Calculated properties

With GW (G0W0 from HSE06), we obtain for monoclinic argentic oxide (start: HSE06) a calculated energy gap of 0.98 eV. In the lab, it shows a band gap of 1.0 eV (lower end of a quoted experimental range).
Calculations on Ba3SeO6 in C2/m with HSE06 hybrid DFT yield a calculated lowest direct bandgap of 4.62 eV.
Calculations on the CuMg2Ac (010) surface in Cmcm, #63 with r2SCAN meta-GGA yield a workfunction of 2.57 eV.
With HSE06 hybrid DFT, we obtain for Tl2PtCl6 in Fm-3m a minimum vertical separation between the two lowest conduction bands near the CBM (HSE06, up to 5 eV) of 1.00 eV.